Computed values

- antimony arsenide (Pnma): r²SCAN theoretical bandgap energy 0.2 eV [expt.: SbAs (R3m): band gap 0 eV (metallic, no gap)]
- AlPO4 (P2221): DD-RSH-CAM theoretical bandgap energy 8.8 eV [expt.: AlPO4 (phase not stated): optical gap 8.1 eV]